First-principles data

B2 TiNi [Pm-3m, cubic] / CHGNet 0.3.0 (machine-learned potential) / volume 13.6 Å³ per atom; vs measured: TiNi (P21/m): volume 13.68 Å³/atom (diffraction)
C7H8N4Te [P2_1, monoclinic], biaxial ε∥ = -3%, (010) plane / HSE06+D3 / electron band mass 4.17 m_0
In8IrLa2 [P4/mmm, tetragonal], -2% uniaxial deformation along [110] / PBEsol / volume 24.3 Å³ per atom; vs measured: unstrained In8IrLa2 (P4/mmm): volume 24.79 Å³/atom (293 K, diffraction)
ordered RuCoCuAl0.5Ga0.5 [P4mm, tetragonal] / PBEsol+SOC / calculated energy band gap 0.00 eV
In3Y2Ce [P4/mmm, tetragonal] / PET-OMat-S (machine-learned potential) / formation energy per atom -0.47 eV per atom
Mn4YBaP4 [P4/mmm, tetragonal], under 1.5 GPa pressure / LDA / net magnetization 0.15 μ_B/atom
TiPo [P6_3/mmc, hexagonal] / r²SCAN / theoretical density 8.958 g cm⁻³ / mean nearest-neighbour distance 2.924 Å / lattice parameter a 3.727 Å / unit-cell parameter c 7.917 Å / average distance from the Ti site to its 6 nearest neighbors 2.924 Å; vs measured: a = 3.992, c = 6.569 Å (NiAs type, 298 K)
TiMo3Al8 [Pm] / MS-B86bl / average DOS within approximately ±0.4 eV of the Fermi level 0.529 states/eV per atom
Nb2VNi [Ama2], -0.8% uniaxial strain along [010] / r²SCAN / lattice parameter a 4.990 Å / unit-cell edge length b 6.906 Å / unit-cell parameter c 6.965 Å / theoretical density 8.175 g cm⁻³ / mean nearest-neighbour distance 2.516 Å / smallest first-neighbour distance of vanadium 2.437 Å
K3TeO3F3 [R3, rhombohedral] / GAM / volume 17.9 Å³ per atom
MgHgTe2 [Pmn21], -0.75% uniaxial strain along [010] / rSCAN / volume 34.6 Å³ per atom
ordered Ba1.5Sr0.5GeO3 [P-3m1, trigonal], biaxial ε∥ = +1%, (10-10) plane / PBEsol / hole conductivity effective mass (directional harmonic mean) 0.968 m_0 / E_strain 0.888 meV atom⁻¹ / average in-plane stress (tensile positive) 0.860 GPa
Mg6GeO8 [Fm-3m, cubic], biaxial ε∥ = +0.8%, (001) plane / mTASK / electron band mass 0.43 m_0
Al3CuCo2 [P4/mmm, tetragonal], biaxial ε∥ = -0.75%, (100) plane / r²SCAN / volume 11.7 Å³ per atom
Ni4AgCu [Amm2] / PBEsol / bulk elastic modulus 186 GPa
Ga3N2As [I-4m2, tetragonal] / r²SCAN / average DOS within approximately ±0.2 eV of the Fermi level 0.073 states/eV per atom / polycrystalline shear modulus in the Voigt-Reuss-Hill approximation 69.75 GPa / Hill-averaged Young's modulus 178.2 GPa / C11 240.5 GPa / C12 67.93 GPa / C13 103.9 GPa